rock-salt CaS (Fm-3m), Bi substituting for S, 6.25% Bi by PBEsol => total spin magnetic moment of the cell 1 μ_B, largest atomic spin magnetic moment 0.281 μ_B
ThAl2 (P6/mmm, hexagonal), (11-20) facet, film 8.8 angstroms in thickness by BLYP => electronic DOS in a window of about ±0.2 eV centered on the Fermi energy 0.920 states/eV per atom
Ga2ScAlO6 (Cm, monoclinic) by SevenNet-l3i5 (machine-learned potential) => Hill shear modulus 69.94 GPa, VRH-averaged elastic modulus E 182.1 GPa, maximum phonon frequency at Γ (simulation cell) 717.4 cm⁻¹, alloy formation enthalpy from the C2/m parent compounds GaAlO3 and GaScO3 30.89 meV atom⁻¹, ν (Hill average) 0.302, polycrystalline P-wave velocity 7.331 km/s
HfSSe (P3m1, trigonal), free-standing 2D crystal, thickness of 5 layers by PBE0@PBE (remark: doubtful: the k-mesh, or the interpolation on it, may be too coarse) => theoretical direct band gap 3.122 eV
MoWSe3Te (P3m1, trigonal), Se-site As (site 4 of 6), 1 out of 18 by PBE+D3(BJ) => theoretical energy of the lowest unoccupied state relative to the highest occupied state 0.000 eV
Si3C2Ge (Pmm2), B substituting for Si (site 2 of 4), 1 in 12 by PBEsol => substitutional energy 0.25 eV
hcp Co (P63/mmc) by PBEsol => magnetic moment per atom 1.55 μB per atom; vs observed: saturation moment per atom = 1.7 μB (0 K)
Ga2AlAsSb2 (P3m1) by PBEsol (remark: without LO-TO splitting) => top zone-centre optical mode 352 cm⁻¹
MgGeO2 (P21/m, monoclinic) by r2SCAN => theoretical VBM–CBM gap 2.68 eV
monoclinic sodium hydroxide, (010) facet, film 6.7 angstroms in thickness by HSE06@PBE => theoretical direct band gap 4.398 eV
Au4Cu (R-3m, rhombohedral), Au-site Ag (next to 12 Au), 1 out of 28 by PBE => lattice parameter a 2.904 Å, cell parameter along the c axis 34.79 Å, average distance from the impurity site to the 12 nearest atoms 2.938 Å, ΔV/V (per-atom volumes) -0.065 %
ordered WSe0.25Te1.75 (Pm, monoclinic), neutral antisite Te on the W sublattice (site 2 of 4), 24-atom supercell by optB88-vdW => theoretical energy of the lowest unoccupied state relative to the highest occupied state 0.000 eV
MoAl2 (Cmmm, orthorhombic), (010) facet, film 18.2 angstroms in thickness by PW91 (remark: doubtful: it includes the strain energy of another functional's geometry) => E_surf 1.83 J m-2
ordered Sn0.5Si0.5O2 (I41/amd, tetragonal), neutral vacancy on the O sublattice, 36-atom supercell by r2SCAN => theoretical largest gap near EF 2.206 eV, theoretical energy of the lowest unoccupied state relative to the highest occupied state 2.206 eV
gallium nitride, N-site O, 1 out of 18 by LAK => theoretical largest gap near EF 2.200 eV, theoretical energy of the lowest unoccupied state relative to the highest occupied state 0.000 eV; vs observed: undoped GaN (P63mc): band gap = 3.44 eV (direct)
B1 lead selenide by PET-OMat-S (machine-learned potential) => Hill shear modulus 22.38 GPa, VRH-averaged elastic modulus E 57.11 GPa, elastic constant C11 105.9 GPa, elastic constant C12 10.76 GPa, elastic constant C44 12.78 GPa, ν (Hill average) 0.276; vs observed: shear modulus = 25.9 GPa (clausthalite), Young's modulus = 65.2 GPa (300 K, from measured sound speeds, ultrasonic pulse-echo), C11 = 123.7 GPa (300 K), C12 = 19.3 GPa (rock salt, 298 K), C44 = 15.9 GPa (rock salt, 298 K), Poisson's ratio = 0.291 (isotropic average of measured elastic constants)
MgZnSe2 (R3m), neutral Zn vacancy, 28-atom cell, from the pure elements by PBEsol => formation energy E_f 3.74 eV
Tl3Al3Se5Te (Cm, monoclinic) by r2SCAN+D3(BJ) => atomic volume 28.8 Å^3/atom
K2Bi3Pb (R-3m, rhombohedral) by PET-OMat-S (machine-learned potential) (remark: doubtful: the cell and its end members may not have kept one structure) => alloy formation enthalpy from the Fd-3m parent compounds KBi2 and KPb2 -19.65 meV atom⁻¹
ZrSe2 (P-3m1), In substituting for Zr, under +1% of biaxial strain in the (0001) plane, 11.1% In by GFN1-xTB (tight binding) (remark: doubtful: it relaxed to a cell whose proportions differ from the given one's by over 8%) => theoretical energy of the lowest unoccupied state relative to the highest occupied state 0.000 eV
PZT 50/50 (Amm2, orthorhombic), neutral vacancy on the Pb sublattice, 30-atom supercell by PBEsol => average outward relaxation of the first-neighbor shell around the defect 0.215 Å, maximum host-atom displacement Δr_max 0.736 Å
RuCuAl4 (I422, tetragonal), (100) facet, film 5.9 angstroms in thickness by r2SCAN+SOC => electronic DOS in a window of about ±0.2 eV centered on the Fermi energy 0.598 states/eV per atom
cesium lead bromide (I4/mcm, tetragonal), (100) facet, film 7.9 angstroms in thickness by PBE => E_vac − E_CBM 3.11 eV
copper monosulfide (Cmcm, orthorhombic), (001) facet, film 13.2 angstroms in thickness by PBE (remark: doubtful: it includes the strain energy of another functional's geometry) => E_surf 0.80 J m-2